DFT results

Zr2V3Cr (R-3m), point defect Ti_V, 1/12 substitution / PBEsol / energy of substitution 0.23 eV
TaMnPt2 (P4/mmm), point defect Hf_Ta, 1/8 substitution / PBEsol / cell spin magnetic moment 16.25 Bohr magnetons / largest single-site spin moment (m_max) 2.461 Bohr magnetons
La4Ni3Sb8 (Fmm2), neutral point defect Vac_Sb (site 2 of 3), 30 atoms per supercell / r2SCAN / mean outward displacement of first-shell atoms from the defect site -0.011 angstrom / maximum host-atom displacement 0.053 angstrom
RbLi2F3 (Immm) / SevenNet-l3i5 (machine-learned potential) / frequency of the lowest Γ-point optical mode (negative values denote imaginary frequencies) 85.48 cm^-1
CoPd3Ni4 (I4/mmm) / SevenNet-l3i5 (machine-learned potential) / K0 194 GPa
Si2GeSn (Ama2), P substituting for Ge, 1 in 8 / r2SCAN / lattice parameter along the a axis 4.042 angstrom / unit-cell edge length b 11.57 angstrom / c lattice constant 8.235 angstrom / avg. dopant–NN distance (4 neighbors) 2.464 angstrom / ΔV/V (per-atom volumes) -0.508 %
V2Pt (Fmmm), (001) surface, 17.6 Å thick / HSE06 (remark: doubtful: it includes the strain energy of another functional's geometry) / surface energy σ 3.54 J/m²
Pd3AgTe (P21/m), (010) surface, 7.1 Å thick / PBEsol / average DOS within approximately ±0.2 eV of the Fermi level 0.561 states/eV per atom
UAs2 (P4/nmm), (100) surface, 9.8 Å thick / BEEF-vdW / work function 4.09 eV
Ba3V2O8 (R-3m) / r2SCAN / lattice parameter along the a axis 5.793 angstrom / c lattice constant 21.34 angstrom [lab value: a = 5.785, c = 21.317 Å (powder X-ray diffraction)]
V5Co8 (R-3m), (10-11) surface, 7.8 Å thick / r2SCAN (remark: doubtful) / net magnetic moment μ 0.52 μB per atom
Fr2PtTe2 (Immm), neutral point defect Vac_Pt, 35-atom cell, chemical potentials of the pure elements / HSE06 (remark: doubtful: it includes the strain energy of another functional's geometry) / formation energy 2.44 eV
Mn4Fe2PtNi3 (P4mm), (110) surface, 4.0 Å thick / HISS / average DOS within approximately ±0.2 eV of the Fermi level 0.206 states/eV per atom / spin polarisation near the Fermi level 18.88 % / largest single-site spin moment (m_max) 4.326 Bohr magnetons
TiSn3S6Se2 (R-3m), point defect Te_Se, 1/4 substitution / PBEsol+DMFT / largest local d moment surviving at long times in the paramagnet 0.045 Bohr magnetons / maximum instantaneous local moment of a d shell 1.406 Bohr magnetons
InGa5As5Sb (Pm), neutral Ga vacancy (site 2 of 5), 24-atom cell, from the pure elements / r2SCAN (remark: doubtful) / formation energy 3.41 eV
MgPt6Sn (P4/mmm), neutral point defect Vac_Pt (next to 4 Mg and 8 Pt), 32-atom cell, chemical potentials of the pure elements / MACE-MPA-0 (machine-learned potential) / formation energy 1.86 eV
In2ZrTe3 (C2/m), (010) surface, 12.8 Å thick / HSEsol / electron affinity 4.29 eV
Pd2PtGe2 (Cmc21), (010) surface, 6.8 Å thick / r2SCAN / work function 4.51 eV
Hf5Ge3 (P63/mcm), point defect Nb_Hf (8-fold site), 1/20 substitution / PBEsol / average DOS within approximately ±0.4 eV of the Fermi level 0.502 states/eV per atom
TiNb3 (Fm-3m), (110) surface, 9.2 Å thick / PBEsol / average DOS within approximately ±0.2 eV of the Fermi level 1.569 states/eV per atom
Co2B (I4/mcm), Ti substituting for Co, 1 in 16 / PBEsol / lattice parameter along the a axis 4.945 angstrom / c lattice constant 4.202 angstrom / avg. dopant–NN distance (15 neighbors) 2.482 angstrom / ΔV/V (per-atom volumes) 2.131 %
LaCu3P2 (C2/m), (100) surface, 6.6 Å film / r2SCAN / surface energy σ 1.47 J/m²
MgPb4Se5 (C2/m), (100) surface, 12.2 Å thick / HISS+SOC / calculated band gap Eg 1.25 eV
Sb2OSSe (C2/m), freestanding sheet, 1 layer thick / r2SCAN+D3(BJ) / E_form -0.59 eV per atom
V2Mo13 (P-1) / PBEsol / mean atomic volume 15.0 Å³/atom
Y2Sc4Sn3O2 (I4/mmm), (101) surface, 8.5 Å thick / HISS / average DOS within approximately ±0.2 eV of the Fermi level 0.288 states/eV per atom
RhCo3N (Pm-3m) / HISS / largest single-site spin moment (m_max) 2.136 Bohr magnetons
La2RhAu3Zn4 (P-4m2), neutral point defect La_Au (4-fold site), 30 atoms per supercell / HSE06 / average DOS within approximately ±0.4 eV of the Fermi level 0.500 states/eV per atom
BaSrZnSeO6 (F-43m) / r2SCAN / D_calc 6.341 g/cm^3 / average nearest-neighbour interatomic distance 2.046 angstrom / lattice parameter along the a axis 7.870 angstrom / mean interatomic distance between barium and its 12 nearest neighbouring atoms 2.786 angstrom / mean interatomic distance between strontium and its 12 nearest neighbouring atoms 2.786 angstrom
Ba4Au3 (C2/m) / r2SCAN+SOC (remark: doubtful: it includes the strain energy of another functional's geometry) / E_form -0.66 eV per atom
stannite Cu2CdSiTe4 (I-42m), (100) surface, 15.2 Å thick / HSE06 / electron affinity 4.66 eV
Fe2CoPt3 (P2/m), (110) surface, 9.2 Å thick / HSE06 / average DOS within approximately ±0.2 eV of the Fermi level 0.266 states/eV per atom / spin polarisation near the Fermi level -26.03 % / largest single-site spin moment (m_max) 3.670 Bohr magnetons